{"formula": "orthorhombic Zr₅Te", "sg": "Cmmm, orthorhombic", "case": "under 8 GPa", "xc": "DFT-PBEsol", "volume [A^3/atom]": 20}
{"formula": "Ba2Se3", "sg": "I41md", "xc": "DFT (r2SCAN)", "volume [A^3/atom]": 33}
{"formula": "rhombohedral K₂TlAsF₆", "sg": "R3, rhombohedral", "xc": "hybrid DFT (HSE06)", "calculated band gap Eg [eV]": 5.4}
{"formula": "monoclinic Sc₂GaAlN₄", "sg": "C2/m, monoclinic", "case": "under 4 GPa", "xc": "MS0", "volume [A^3/atom]": 10}
{"formula": "tetragonal Cr₄Ga", "sg": "I4/m, tetragonal", "xc": "SCAN", "mean density of states in a window of roughly ±0.4 eV centred on EF [states/eV per atom]": 0.631}
{"formula": "PbGe3", "sg": "P-4m2", "xc": "DFT (r2SCAN)", "theoretical density [g/cc]": 6.504, "avg. NN distance rNN [Å]": 2.561, "length of lattice vector a [Å]": 4.227, "unit-cell parameter c [Å]": 6.073, "⟨d⟩ from the Pb site to its 4 NNs [Å]": 2.695}
{"formula": "tetragonal Ca₂GaSbO₆", "sg": "I4/m, tetragonal", "xc": "DFT-PBEsol", "remark": "doubtful", "hole effective mass (harmonic mean over directions) [m₀]": 1.820}
{"formula": "rhombohedral KCa₂InBr₆", "sg": "R3, rhombohedral", "xc": "TASK", "calculated minimum direct energy gap [eV]": 5.164}
{"formula": "rhombohedral ZnHg₃Se₄", "sg": "R3m, rhombohedral", "xc": "MACE-MPA-0 (machine-learned potential)", "lowest zone-center optical phonon frequency (negative if imaginary) [cm-1]": 18.77}
{"formula": "kesterite Cu₂ZnSnS₄", "case": "(001) biaxial strain, ε = +1.2%", "expt.": "unstrained Cu2ZnSnS4 (I-4): highest zone-centre phonon 352 cm⁻¹ (single crystal, polarised Raman scattering)", "xc": "DFT (r2SCAN)", "remark": "without LO-TO splitting", "ω_max(Γ) [cm-1]": 339}
{"formula": "orthorhombic Mg₂GeO₄", "sg": "Imma, orthorhombic", "case": "uniaxial strain ∥ [001]: +2%, transverse dimensions constant", "expt.": "unstrained Mg2GeO4 (Fd-3m): highest zone-centre phonon 777 cm⁻¹ (powder, Raman)", "xc": "DFT (r2SCAN)", "remark": "without LO-TO splitting", "ω_max(Γ) [cm-1]": 787}
{"formula": "trigonal Pb₆S₅Se", "sg": "P3̄m1, trigonal", "xc": "DFT (LDA)", "volume [A^3/atom]": 25}